Within M06-SX, a neutral Cd-on-Zn antisite in Mg2CdZnO4 [P-4m2] (32-atom cell) is found to have a computed width of the largest electronic gap close to EF of 3.116 eV and a computed highest occupied to lowest unoccupied eigenvalue gap of 3.116 eV.
N incorporated on the O sublattice in Cs4RhO4 [C2/m] (substituted fraction x = 1/16) was studied in r²SCAN, where its total spin magnetic moment of the cell equals 9 Bohr magnetons and its largest on-site spin moment equals 1.475 Bohr magnetons.
Ba incorporated on the Ca sublattice in orthorhombic calcium fluoride (25% Ba doping) was studied in HISS, where its computed width of the largest electronic gap close to EF equals 10.27 eV and its computed highest occupied to lowest unoccupied eigenvalue gap equals 10.27 eV. Experimentally, undoped CaF2 (fluorite, Fm-3m) has a band gap of 12.2 eV (low temperature).
Within r²SCAN, Al substituting for In (site 1 of 2) in Sc12TiIn3 [P4/mmm] (1 in 6) is found to have an electronic density of states near the Fermi level (within about 0.4 eV) of 1.328 states/eV per atom.
Within SevenNet-l3i5 (machine-learned potential), Ge2Sb3O10 [C2/m] is found to have a G_Hill of 53.44 GPa, a Hill-averaged Young's modulus of 138.6 GPa, a maximum phonon frequency at Γ (simulation cell) of 652.7 cm^-1, a VRH Poisson's ratio of 0.296, a longitudinal wave velocity of the polycrystalline aggregate of 5.564 km s⁻¹ and a polycrystalline shear wave velocity of 2.993 km s⁻¹.
Ir substituting for Co (site 1 of 3) in Co6Pd [R-3m] (4.17% Ir) was studied in GGA-PBEsol, where its electronic density of states near the Fermi level (within about 0.4 eV) equals 1.112 states/eV per atom, its spin polarisation near the Fermi level equals -56.33 %, its total spin magnetic moment of the cell equals 40.12 Bohr magnetons and its largest on-site spin moment equals 1.877 Bohr magnetons.
The (010) surface plane of GaAl4P4As [Cm] (7.8 Å thin film) was studied in HSE, where its mean nearest-neighbour distance equals 2.340 Å, its film thickness measured between the outermost atomic centers equals 6.460 Å and its shortest interatomic distance equals 2.314 Å.
Mg2IrZn2 [C2/c] was studied in MS-B86bl, where its electronic density of states near the Fermi level (within about 0.4 eV) equals 0.338 states/eV per atom.
Within r²SCAN, SnSiGe2 [Pmm2] is found to have a computed highest occupied to lowest unoccupied eigenvalue gap of 0.017 eV.
Within HSEsol, the (010) surface of BaMo2F8 [Immm] (8.3 Å film) (remark: not the ground state) is found to have a largest on-site spin moment of 1.921 Bohr magnetons.
Within HSEsol, the (100) surface plane of KLiZnTe2 [I-4m2] (8.7 Å thin film) is found to have a CBM depth below vacuum of 3.01 eV.
Within HSE, NiRh2S4 [Fd-3m] (remark: doubtful: it includes the strain energy of another functional's geometry) is found to have an enthalpy of formation of -0.57 eV atom⁻¹.
A freestanding sheet of SbGaTe3 [P21/m] (2-layer) was studied in HSEsol, where its CBM depth below vacuum equals 4.46 eV.
Within HSE, Re incorporated on the Mg sublattice in wurtzite magnesium telluride (substituted fraction x = 1/24) (remark: doubtful: it includes the strain energy of another functional's geometry) is found to have a substitutional energy of 5.10 eV.
The (100) surface plane of LaPt2ZnSi [P4/nmm] (4.2 Å thin film) was studied in HSE (remark: doubtful: it includes the strain energy of another functional's geometry), where its surface formation energy equals 1.12 J/m².
Ba2Mg4AgAuSi2 [Amm2] was studied in HSE, where its computed band-gap energy equals 0.00 eV.
Within HSE, a neutral Ir vacancy (6-fold site) in Ir3Ni5Si8 [Cm] (pure-element reservoirs, 32-atom supercell) (remark: doubtful: it includes the strain energy of another functional's geometry) is found to have an E_f of 3.02 eV.
The (100) surface plane of Fe2CoNi3 [Cmmm] (5.2 Å thin film) was studied in MEAM (force field), where its surface formation energy equals 2.13 J/m².
Within HSE, Co substituting for Al in K2H2AlOF5 [Cmcm] (1 in 4) is found to have a length of lattice vector a of 9.633 Å, a b-axis length of 8.069 Å, a c of 7.603 Å, an avg. dopant–NN distance (6 neighbors) of 1.918 Å and a volume change per atom of 1.511 %.
Within r²SCAN, neutral interstitial N in ScPd5In2 [I4/mmm] (cell size N_atoms = 32) is found to have an electronic density of states near the Fermi level (within about 0.4 eV) of 0.320 states/eV per atom.
The (11-20) surface plane of lithium borocarbide (LiBC) [P63/mmc] (4.1 Å thin film) was studied in HSE06@PBE, where its computed band-gap energy equals 0.91 eV.
Neutral interstitial C in Sr3LaFe4O12 [Im-3m] (pure-element reservoirs, 40-atom supercell) was studied in r²SCAN (remark: doubtful), where its E_f equals 2.45 eV.
NiCr2S4 [I41/amd] was studied in WC (remark: doubtful), where its electronic density of states near the Fermi level (within about 0.4 eV) equals 0.492 states/eV per atom, its spin polarisation near the Fermi level equals 61.15 % and its largest on-site spin moment equals 2.463 Bohr magnetons. As measured, NiCr2S4 (C2/m) has an ordered moment of 1.57 μB (for Cr, 1.8 K, powder neutron diffraction).
Au incorporated on the Co sublattice in BaCoGa4 [Pmma] (substituted fraction x = 1/4) was studied in LDA (remark: doubtful: it includes the strain energy of another functional's geometry), where its substitutional energy equals 0.21 eV.